Simulation summary

## BiHf2O3F5 (space group Cm)
HSE results
calculated band gap: 5.3 eV

## Sr2SiS4 (space group P21)
HSE results
calculated band gap: 4.1 eV
measured: Sr2SiS4 (monoclinic P21/m): band gap 4.35 eV (powder, diffuse reflectance)

## Co8H (space group Fm-3m)
r²SCAN results
calculated band gap: 0.0 eV

## Cs2Tl3Zn2F9 (space group I4/mmm)
HSE results
calculated band gap: 5.0 eV

## PbGeF6 (space group R-3m)
HSE results
calculated band gap: 7.2 eV

## BaHgGe2Se6 (space group P1)
HSE results
calculated band gap: 2.3 eV

## BaSr2TeO6 (space group R3)
HSEsol results
calculated band gap: 5.4 eV
measured: BaSr2TeO6 (phase not stated): optical gap 5.17 eV (powder, doped with Dy3+, x = 0.08, diffuse reflectance Tauc plot)

## Rb2PtI5 (space group P4/mmm)
HSE results
calculated band gap: 0.9 eV

## CsBaCl3 (space group P4/mbm)
r²SCAN+rVV10 results
calculated band gap: 5.5 eV

## MnCu3 (space group P63/mmc)
r²SCAN results
calculated band gap: 0.0 eV

## La2PdO2S2 (space group Immm)
HSE results
calculated band gap: 2.0 eV

## VSiF6 (space group Fm-3m)
HSE results
calculated band gap: 4.8 eV